Compound	Space group	System	Method	Remark	Result	observed
Ba2LuAsO6	Fm-3m	-	DFT-r2SCAN	-	static dielectric constant 19	-
B4P3N	Imm2	+3% isotropic strain within the (010) plane	GW (G₀W₀@HSE06)	-	theoretical band gap 1.2 eV	-
Mo2SSe2Te	R3m	-2.4% isotropic strain within the (0001) plane	r²SCAN+D3(BJ)-ATM	-	theoretical smallest direct gap 1.011 eV	-
La2SrSnO6	R-3	-	DFT-r2SCAN	without LO-TO splitting	highest zone-center phonon 625 cm-1	-
InGa3AlP5	Imm2	-	DFT-r2SCAN	without LO-TO splitting	highest zone-center phonon 453 cm-1	-
Ba2BN2I	R-3m	-	SG4	-	volume 26 Å³/atom	-
CsRbCd2P2	P4mm	-0.8% biaxial strain in the (001) plane	DFT-PBEsol	-	lowest optical phonon at the zone centre (negative if imaginary) 61.84 cm⁻¹	-
Cs2SeF2Cl4	I4/mmm	uniaxial ε_[110] = +2.25%, ε⊥ = 0	DFT-PBEsol	-	lowest optical phonon at the zone centre (negative if imaginary) -29.71 cm⁻¹; mean electronic relative permittivity 2.997; long-wavelength refractive index (mean over directions) 1.731	-
2H-tantalum(IV) sulfide	P6_3/mmc	-	r²SCAN+D3(BJ)	-	lattice constant a 3.320 Å; lattice constant c 12.11 Å; density 7.044 g/cm³; mean distance to the nearest neighbour 2.466 Å; shortest distance from S to its first shell of neighbours 2.466 Å; longest distance from S to its first shell of neighbours 2.466 Å	a = 3.315 Å (2H), density 6.86 g/cm³ (hexagonal)
rock-salt indium(III) arsenide	Fm-3m	-4.5% [110] uniaxial strain	OFR2	-	theoretical band gap 0.0 eV	unstrained InAs (zinc blende, F-43m): band gap 0.42 eV
CaZr2Ru2	I4/mmm	-	PET-OMat-S (machine-learned potential)	-	volume 22 Å³/atom	-
Pd2Ag2Ga	Fmmm	-	DFT-r2SCAN	-	density of states within about 0.4 eV of the Fermi level 0.267 states/eV per atom; highest zone-centre vibration of the computed cell 223.4 cm⁻¹	-
CaSnTe2	P4/mmm	-1.5% isotropic strain within the (001) plane	r²SCAN0	doubtful	theoretical smallest direct gap 1.144 eV	-
tungstic oxide (WO3)	P-42_1m	+0.75% isotropic strain within the (001) plane	B3LYP	-	theoretical smallest direct gap 3.119 eV	unstrained WO3 (P21/c): smallest direct gap 3.5 eV (direct optical gap, photoelectrochemical)
HfW2Si2C5	R3m	-	PET-OMat-S (machine-learned potential)	-	volume 13 Å³/atom	-
CuHg2GaTe4	I-42m	-	PET-OMat-S (machine-learned potential)	-	formation energy -0.2 eV/atom	-